Simulation summary

MS0 gives Co2YMg2 [I4/mmm] an average volume per atom of 19 A^3/atom.
PBEsol gives GaAl2PtSr2 [P-6m2] an average volume per atom of 25 A^3/atom.
r2SCAN+rVV10 gives ferroelectric lithium niobate [R3c] an average volume per atom of 10 A^3/atom. As measured, it has a volume of 10.62 Å³/atom (293 K, diffraction).
HSEsol predicts that NiMgO2 [I4_1/amd] (remark: not the ground state) has an average volume per atom of 9 A^3/atom.
PBEsol gives ZnAu2Ni [Fm-3m] an average volume per atom of 14 A^3/atom.
TPSS predicts that MoTaN [P4/nmm] has an average volume per atom of 12 A^3/atom. As measured, it has a volume of 12.34 Å³/atom (diffraction).
r²SCAN gives Ni2HfSi2 [I4/mmm] an average volume per atom of 13 A^3/atom.
r²SCAN gives ZnCdC2N4 [P2/m] an average volume per atom of 12 A^3/atom.
r2SCAN-L predicts that IrNiCuAl3 [P4mm] has an average volume per atom of 13 A^3/atom.
r²SCAN predicts that BaAgI2Br [C2] has an average volume per atom of 39 A^3/atom.
mBEEF predicts that Au4La [I4/mmm] has an average volume per atom of 21 A^3/atom.
r²SCAN predicts that scheelite-type lead molybdate (P = 3 GPa) has an average volume per atom of 14 A^3/atom. In the lab, PbMoO4 (I41/a) at ambient pressure shows a volume of 14.90 Å³/atom (diffraction).
PBEsol gives SiO2 [I-4] an average volume per atom of 16 A^3/atom. In the lab, SiO2 (P3221) shows a volume of 12.55 Å³/atom (diffraction).
HSE06 predicts that Pt9TiHf2 [P-3m1] (-0.75% equibiaxial strain in (0001)) has an average volume per atom of 16 A^3/atom.
LDA predicts that cubic double perovskite strontium aluminum niobate has an average volume per atom of 11 A^3/atom.
mBEEF predicts that HgZnSeTe [R3m] has an average volume per atom of 29 A^3/atom.